{"formula": "rhombohedral In₂N₅Sc₂Y", "sg": "R3m, no. 160", "xc": "MACE-MPA-0 (machine-learned potential)", "volume [Å³ per atom]": 13}
{"formula": "trigonal Al₄Ga₄SSe₇", "sg": "P3m1, no. 156", "case": "under 4.5 GPa", "xc": "HSE06+D3", "volume [Å³ per atom]": 22}
{"formula": "C18H8N4O2", "sg": "C2/m", "xc": "HSE06+D3", "lattice constant a [Å]": 10.42, "lattice constant b [Å]": 15.92, "lattice constant c [Å]": 3.824, "density [g/cm³]": 1.644, "mean distance to the nearest neighbour [Å]": 1.199, "β of the conventional cell [°]": 95.81, "experiment": "a = 10.591, b = 16.035, c = 3.802 Å (296 K, X-ray diffraction, on the paper's own axes)"}
{"formula": "trigonal CGe₅Sn₆", "sg": "P3m1, no. 156", "xc": "PET-MAD-S 1.6 (machine-learned potential)", "formation energy [eV per atom]": 0.3}